First-principles data

Formula & Symmetry & System & experiment & Method & Remark & Result \\
\hline
ZnIn$_{2}$Te$_{2}$Se$_{2}$ & C2 & - & - & r2SCAN & - & energy of formation -0.61 eV per atom \\
SrAl$_{2}$S$_{4}$ & I422 & - & - & HISS & without LO-TO splitting & top optical phonon 533 cm⁻¹ \\
CsYTe2 & P-3m1 & - & - & PBEsol & - & elastic Debye temperature 173.6 K \\
YNi$_{4}$Ga & Cmmm & - & - & LDA & - & volume 13.1 Å³ per atom \\
AlSBr & C2/m & - & - & r²SCAN+rVV10 & - & calculated band gap 3.68 eV \\
AlGaSe5 & I-4 & - & - & r²SCAN+D3(BJ)-ATM & doubtful & hole mass (harmonic mean over directions) 0.663 m_e \\
YInS$_{2}$ & R$\bar{3}$m & - & - & HSE06 & without LO-TO splitting & top optical phonon 267 cm⁻¹ \\
periclase (MgO) & - & applied [001]–[110] shear of +4.5% & unstrained MgO (Fm-3m): band gap = 7.8 eV (direct) & PBEsol & - & calculated band gap 4.43 eV \\
Pd$_{5}$Al & P4/mmm & - & - & HSE06 & - & density of states within about 0.2 eV of the Fermi level 0.651 states/eV per atom \\
SrPt$_{5}$ & P6/mmm & - & volume = 18.35 Å³/atom (diffraction) & r²SCAN-L & - & volume 19.1 Å³ per atom \\
CuCo$_{5}$ & P$\bar{6}$2m & - & - & mBEEF & - & net moment 1.46 μB per atom \\
Ti4C & Pm-3m & - & - & HISS & - & density of states within about 0.4 eV of the Fermi level 1.028 states/eV per atom; highest zone-centre vibration of the computed cell 631.8 cm⁻¹ \\
Sr3LaO4 & C2/m & - & - & PBEsol & - & energy of formation -2.81 eV per atom \\
AuMgBi & P3m1 & - & - & PET-OMat-S (machine-learned potential) & - & bulk modulus 43 GPa \\
Ta$_{2}$ZrSi$_{2}$C$_{5}$ & P3m1 & - & - & PET-MAD-S 1.6 (machine-learned potential) & - & lowest optical phonon at the zone centre (negative if imaginary) 61.51 cm⁻¹ \\
Ta$_{2}$Nb$_{2}$Mo$_{3}$Pt & Pmmm & - & - & MACE-MPA-0 (machine-learned potential) & - & shear modulus (Hill average) 82.57 GPa; Young's modulus (Hill average) 222.9 GPa; highest zone-centre vibration of the computed cell 224.1 cm⁻¹; energy of mixing from Nb4Mo3Pt and Ta4Mo3Pt in the Pmmm structure 7.910 meV/atom; Poisson's ratio (Hill average) 0.350; longitudinal speed of sound in a polycrystal 5.317 km/s \\
MgHfIr$_{2}$ & Fm$\bar{3}$m & - & - & HSE06 & - & energy of formation -0.98 eV per atom \\
GeSi3 & P2/m & - & - & r2SCAN & - & bulk modulus 91 GPa \\
BeCd2ZnTe4 & R3m & +3% biaxial strain in the (0001) plane & - & MS0 & - & volume 31.2 Å³ per atom \\
FeIr$_{3}$ & P4/mmm & +1.2% (110) biaxial strain & - & TM & - & net moment 0.00 μB per atom \\
Ga$_{4}$Al$_{4}$TeSe$_{7}$ & P3m1 & +2% axial strain along [11$\bar{2}$0] at fixed cross-section & - & r²SCAN+D3(BJ) & - & lowest optical phonon at the zone centre (negative if imaginary) 11.99 cm⁻¹ \\
Cu2ThBr6 & P-31m & - & - & optB88-vdW & - & volume 28.0 Å³ per atom \\
KAg$_{2}$VO$_{4}$ & I$\bar{4}$2m & - & - & HSE06 & - & energy of formation -1.53 eV per atom \\
HgZnSSe & R3m & -0.5% (0001) biaxial strain & - & PET-OMAD-S (machine-learned potential) & without LO-TO splitting & top optical phonon 294 cm⁻¹ \\
CdZn$_{2}$HgSeTe$_{3}$ & Cm & +2% (001) biaxial strain & - & sX-LDA & - & calculated smallest direct gap 0.920 eV \\
TaWN & P4/nmm & - & - & PBEsol & - & density of states within about 0.2 eV of the Fermi level 0.246 states/eV per atom; shear modulus (Hill average) 189.7 GPa; Young's modulus (Hill average) 480.6 GPa; elastic constant C11 610.7 GPa; elastic constant C12 231.1 GPa; elastic constant C13 208.0 GPa \\
SrNi2As2 & P-3m1 & - & - & r2SCAN & - & resistivity from phonons at 300 K (in the basal plane) 14.24 μΩ cm; resistivity from phonons at 300 K (along c) 32.75 μΩ cm; electron-phonon coupling constant λ 0.328; electrons' mean free path at 300 K 7.966 nm \\
Co3Ni & Pm-3m & - & - & HSE06 & - & density of states within about 0.4 eV of the Fermi level 0.421 states/eV per atom; spin polarisation near the Fermi level -48.22 %; largest spin moment on one atom 2.079 μB \\
Rb$_{2}$InSbTe$_{4}$ & P2/m & lattice parameters set to Rb$_{2}$YSbTe$_{4}$ values & - & r2SCAN & - & mean distance to the nearest neighbour 3.221 Å; mean distance from the In site to its 6 nearest neighbours 3.055 Å \\
Au$_{2}$Ag$_{3}$In & P$\bar{6}$m2 & - & - & r2SCAN & - & resistivity times mean free path, ρλ (along c) 12.51 10⁻¹⁶ Ω m² \\
Li$_{2}$AgZn & P4/mmm & P = 6 GPa & - & r2SCAN & - & lattice constant a 3.097 Å; lattice constant c 5.588 Å; density 5.796 g/cm³; mean distance to the nearest neighbour 2.591 Å; mean distance from the Li site to its 12 nearest neighbours 2.714 Å \\
Zn$_{4}$SSe$_{2}$Te & Pmm2 & - & - & PBEsol & - & hole mass (harmonic mean over directions) 0.236 m_e; shear modulus (Hill average) 28.34 GPa; Young's modulus (Hill average) 74.00 GPa; Poisson's ratio (Hill average) 0.306; longitudinal speed of sound in a polycrystal 4.385 km/s \\